VP [I41md] by r2SCAN => net spin moment 0.0 μB per atom
NpPd2Sb [Cmcm] by r²SCAN+rVV10 => largest atom-resolved magnetic moment 3.69 μ_B, magnetization 0.00 T, absolute spin polarisation at the Fermi level 0.00 %, FM stabilisation energy against the most favourable competing order -17 meV per magnetic atom
manganese copper boride Mn22CuB6 [Fm-3m] by r2SCAN => net spin moment 0.1 μB per atom
Cu3HgMnSbO6 [P1] by spin-polarised G₀W₀@HSE06 => HSE06+G0W0 offset of the lowest empty d level above the conduction band minimum 4.73 eV
CoPt [P6$_{3}$/mmc] by r2SCAN => compression modulus 228 GPa
Fe$_{5}$Sn [P$\bar{3}$m1] by r2SCAN => formation energy 0.0 eV/atom
PdCrSe$_{3}$ [P2$_{1}$/m] by r²SCAN+rVV10 => formation energy -0.5 eV/atom
Mo$_{2}$SiO$_{7}$ [P$\bar{1}$] by r²SCAN+rVV10 => volume per atom 14 Å^3/atom
W$_{6}$Mn$_{23}$ [P1] by r2SCAN => volume per atom 14 Å^3/atom
Cr$_{3}$Fe$_{3}$Ga$_{2}$B [P$\bar{6}$2m] by r2SCAN => computed band-gap energy 0.0 eV
WMn$_{2}$ [P6$_{3}$/mmc] by r2SCAN => mass density 12.35 g/cm^3, formation energy with respect to competing phases 104 meV/atom, crystal binding energy relative to isolated atoms 4.70 eV/atom, electronic density of states at the Fermi level N(E$_{F}$) 0.68 per eV per atom
ZnGaCN$_{3}$ [Cc] by r²SCAN+rVV10 => computed smallest direct gap 3.23 eV
Ni$_{3}$Sb$_{2}$O$_{8}$ [Cm] by r²SCAN+U => mass density 5.56 g/cm^3, formation energy with respect to competing phases 410 meV/atom
ZnCo2S4 [Fd-3m] by r2SCAN => formation energy -0.6 eV/atom
InGe$_{2}$As [I$\bar{4}$2d] by r²SCAN+rVV10 => formation energy 0.0 eV/atom
NiPd$_{3}$Cu$_{2}$ [P4/mmm] by PBEsol => compression modulus 193 GPa
Ru$_{2}$P$_{2}$Se [Pnma] by r²SCAN+rVV10 => mass density 7.44 g/cm^3, formation energy with respect to competing phases 151 meV/atom, crystal binding energy relative to isolated atoms 5.17 eV/atom, electronic density of states at the Fermi level N(E$_{F}$) 0.17 per eV per atom
BaSrRuNbO6 [P63/mmc], (10-11) surface by r2SCAN => specific surface energy 1.5 J/m2
rubidium molybdenum selenide RbMo3Se3 [P63/m] by r²SCAN+rVV10 => compression modulus 39 GPa
BaBe$_{2}$N$_{2}$ [I4/mcm] by r2SCAN => formation energy -1.1 eV/atom
BBaO4Y [Amm2] by HSE06 => formation energy -3.2 eV/atom
orthorhombic Co$_{2}$P by PBEsol => volume per atom 10 Å^3/atom; vs expt.: volume 10.92 Å³/atom (diffraction)
Ho$_{2}$ScGe$_{2}$ [P4/mbm] by r2SCAN => mass density 7.71 g/cm^3, formation energy with respect to competing phases 32 meV/atom, electronic density of states at the Fermi level N(E$_{F}$) 0.62 per eV per atom
(01$\bar{1}$2) LiAg$_{2}$Cl$_{3}$ surface [P$\bar{3}$m1] by r2SCAN => ionization potential 6.0 eV